First-principles data

rhombohedral MgZnO₂ (space group R3̄m), (0001)-plane biaxial strain: -4.5%; DFT (PBEsol); static dielectric constant: 13.1
B2 MnZn (space group Pm-3m); DFT (PBE) (remark: not the ground state); mass density: 7.409 g/cc; average nearest-neighbor distance ⟨dNN⟩: 2.597 angstrom; unit cell dimension a: 2.999 angstrom; ⟨d⟩ from the Mn site to its 8 NNs: 2.597 angstrom [experiment: a = 3.07 Å (diffraction)]